Simulation summary

[r2SCAN] MgScS₂ in R3̄m: volume = 18 Å³/atom
[r2SCAN] Cu2Al3 in I4/mmm: volume = 14 Å³/atom
[MACE-MPA-0 (machine-learned potential)] AgBiS₂ in P4mm: volume = 24 Å³/atom; vs observed: AgBiS2 (P-3m1): volume 22.79 Å³/atom (diffraction)
[PBEsol] K2GeBr6 in I4/m: volume = 30 Å³/atom
[EAM (force field)] Cu2Al5 in R-3m: volume = 15 Å³/atom
[PET-OMat-S (machine-learned potential)] Hf₃Zr₃PtSb₂ in P6̄2m: volume = 22 Å³/atom
[r2SCAN+rVV10] PtAu₂InBi in P3m1: volume = 24 Å³/atom
[rVV10] C₂₆H₁₀F₄S₄ in P2₁/c, under 0.5 GPa: volume = 11 Å³/atom; vs observed: C26H10F4S4 (P21/c) at ambient pressure: volume 11.46 Å³/atom (113 K, diffraction)
[MS0] Mg₂SnSe₄ in Fd3̄m, biaxial ε_∥ = +0.8%, (001) plane: volume = 25 Å³/atom
[r2SCAN+rVV10] YRu2Zn3 in P6/mmm: volume = 16 Å³/atom
[PBEsol] Fe₈InGaAl₆ in Fmmm, moments aligned ferromagnetically: volume = 12 Å³/atom
[r2SCAN+D3(BJ)] In₂Ga₂SSe₅ in P3̄m1: volume = 23 Å³/atom
[PET-MAD-S 1.6 (machine-learned potential)] GaAlPAs in Pmm2, biaxial ε_∥ = -3%, (001) plane: volume = 21 Å³/atom
[AM05] LaZn₂ in Imma, biaxial ε_∥ = +1.5%, (010) plane: volume = 22 Å³/atom; vs observed: unstrained LaZn2 (Imma): volume 23.00 Å³/atom (diffraction)
[Stillinger-Weber (force field)] CdZn₅S₄Te₂ in R3: volume = 24 Å³/atom
[PET-OMat-S (machine-learned potential)] HfFe₂Pd₉ in P4/mmm, biaxial ε_∥ = +1%, (110) plane: volume = 15 Å³/atom
[SCAN+rVV10] PbGe₄SiN₈ in I4̄: volume = 12 Å³/atom
[rev-vdW-DF2] La₆SiC₂I₆ in C2/m: volume = 33 Å³/atom
[HSE06] SrPdH₆ in R3̄m: volume = 10 Å³/atom
[HSE06] MgCu₂SiSe₄ in Pmn2₁, -0.5% [010] uniaxial strain: volume = 22 Å³/atom; vs observed: unstrained MgCu2SiSe4 (Pmn21): volume 21.98 Å³/atom (293 K, diffraction)
[rVV10] C6H4BBrO2 in C2/c, -2.25% biaxial strain in the (001) plane: volume = 11 Å³/atom; vs observed: unstrained C6H4BBrO2 (C2/c): volume 12.09 Å³/atom (120 K, diffraction)
[PET-MAD-S 1.6 (machine-learned potential)] Ga₃B₅N₆Sb₂ in Pm: volume = 13 Å³/atom
[PET-OMAD-S (machine-learned potential)] Sn₂Mg₂SeTe₃ in R3̄m: volume = 27 Å³/atom
[r2SCAN] Sc4NiIn3 in P4/mmm, spins alternating (110) planes: volume = 21 Å³/atom